zinc-blende CuCl [F-43m]
functional: PBEsol
volume: 18.6 Å³ per atom
measured: volume = 19.90 Å³/atom (diffraction)

(110) Li2CaSi surface [P4/mmm, #123], 10.0 Å thick film
functional: PBEsol
remark: doubtful
density of states within about 0.2 eV of the Fermi level: 0.862 states/eV per atom